Calculated properties

| Formula | Symmetry | System | Method | Result | expt. |
|---|---|---|---|---|---|
| C3H8ClNO4 | P2_1/c, monoclinic | under an applied pressure of 4 GPa | rVV10 | atomic volume 8 Å³/atom | C3H8ClNO4 (P21/c) at ambient pressure: volume 9.71 Å³/atom (293 K, diffraction) |
| V2SnPt2Se10 | Cm, monoclinic | - | HSE06+D3(BJ) | magnetic moment 0.2 Bohr magnetons per atom | - |